Formula & Space group & System & Method & Remark & Result & expt. \\
\hline
Li2PbO3 & Cmc21 & on the lattice of Li2GeO3 & GGA-PBEsol & - & theoretical energy gap 1.0 eV & - \\
orthorhombic Sr2Cr2O5 & #47 & ISPIN = 1 & LDA & - & cell volume per atom 12 Å³ per atom & - \\
hexagonal In3O & #182 & - & GGA-PBEsol & - & theoretical energy gap 0.0 eV & - \\
orthorhombic HfZrO2Se2 & #25 & at 4 GPa & AM05 & - & theoretical energy gap 0.7 eV & - \\
hcp Ni & - & biaxially strained by -2% in the (10-10) plane & LDA & - & magnetic moment 0.6 μB per atom & unstrained Ni (fcc, Fm-3m): saturation moment per atom 0.615 μB (ground state) \\
SnO & Pmn21 & +6.75% shear strain between [100] and [001] & r2SCAN+rVV10 & - & average electron effective mass 0.35 m_0 & - \\
cubic WCo4Cu & #216 & - & EAM (force field) & - & cell volume per atom 12 Å³ per atom & - \\
monoclinic Sn6S2SeTe3 & #12 & - & GGA-PBEsol & - & formation energy -0.4 eV per atom & - \\
orthorhombic Fe5Co6In & #71 & biaxially strained by -0.8% in the (001) plane & r²SCAN & - & cell volume per atom 12 Å³ per atom & - \\
triclinic C16H4Cl4As4 & #2 & - & r²SCAN & doubtful: it includes the strain energy of another functional's geometry & formation energy 0.2 eV per atom & - \\
tetragonal YV2Ru3 & #123 & at 12 GPa & MS2 & doubtful: the average over energy may be far from the value at the Fermi level itself, and can even change the other way & average DOS within approximately ±0.2 eV of the Fermi level 0.813 states/eV per atom & - \\
monoclinic Pb2HgS2I2 & #12 & - & DD-r2SCANH & - & theoretical minimum vertical band gap 3.095 eV & - \\
orthorhombic Si2CO6 & #21 & - & HSE06@PBE & - & theoretical minimum vertical band gap 8.129 eV & - \\
tetragonal PtNi4 & #139 & (110)-layered antiferromagnetic order & GGA-PBEsol & - & theoretical energy gap 0.0 eV & - \\
hexagonal Fe3AlGe2 & #191 & (0001)-layered antiferromagnetic order & PBEsol+SOC & - & average DOS within approximately ±0.4 eV of the Fermi level 0.613 states/eV per atom; largest on-site spin moment 1.547 Bohr magnetons; maximum on-site orbital magnetic moment (absolute value) 0.048 Bohr magnetons; energy relative to the ferromagnetically initialized state -9.65 meV per Fe atom & - \\
Fe3CoPdMn & P3m1 & at 5 GPa & MACE-MPA-0 (machine-learned potential) & - & cell volume per atom 12 Å³ per atom & - \\
monoclinic CaCuO2 & #11 & at 2 GPa & OFR2 & - & average DOS within approximately ±0.2 eV of the Fermi level 0.236 states/eV per atom & - \\
tetragonal BaSr2Ti3O9 & #123 & biaxially strained by -0.5% in the (100) plane & HSE06 & - & theoretical minimum vertical band gap 3.453 eV & - \\
rock-salt TaC & - & -0.8% strain applied along the [110] axis & HSE06 & - & theoretical energy gap 0.0 eV & - \\
monoclinic Sn3SSe5 & #8 & - & r2SCAN+rVV10 & doubtful & average electron effective mass 0.34 m_0 & - \\
MnCoGe & P63/mmc & -0.75% uniaxial strain along [11-20] & GGA-PBEsol & - & c-axis lattice parameter 5.025 angstrom; mass density 8.840 g/cm³; mean distance to the closest neighbouring atom 2.380 angstrom; d_min(Co–first shell) 2.313 angstrom; maximum first-shell bond length around cobalt 2.647 angstrom; average lateral strain 0.219 % & MnCoGe (hexagonal Ni2In-type, P63/mmc): a = 4.087, c = 5.316 Å (X-ray diffraction) \\
cubic ZnO2 & #225 & - & TPSS & doubtful: it includes the strain energy of another functional's geometry & E − E(Pa-3) 561.4 meV per atom & - \\
Li2CN2 & I4/mmm & -1% biaxial strain in the (001) plane & LDA & - & theoretical minimum vertical band gap 3.468 eV & - \\
monoclinic CuMgAlSe3 & #8 & - & HSE06 & - & theoretical energy gap 1.9 eV & - \\